Calculated properties

formula  space group  case  theory  remark  computed band gap [eV]  experiment
AgLi2PS4  I-42m  +6.75% shear strain between [100] and [001]  HSE06  -  3.28  -
AlGa3In2Sb6  P1  -  optB88-vdW  -  0.00  -
AsGa2In4Sb5  P3m1  -  LDA  -  0.00  -
aluminum thiophosphate  I-4  +1% biaxial strain in the (001) plane  OFR2  -  2.37  -
MnP-type tungsten phosphide  -  -2% biaxial strain in the (010) plane  HSE06  -  0.00  unstrained WP (Pnma): band gap 0 eV (a metal, no gap)
Al9LaSc2  R-3m  -  HSE06  -  0.00  -
S2Se2Sn5Te  R3m  +2.4% biaxial strain in the (10-10) plane, other dimensions held  GW (G0W0@r²SCAN)  doubtful: the cells may differ in a second way, such as a distortion that only some of them made, so their differences needn't come from the stated change  0.30  -
MgGa2GeN4  I-42m  -  DD-RSH-CAM  -  3.88  -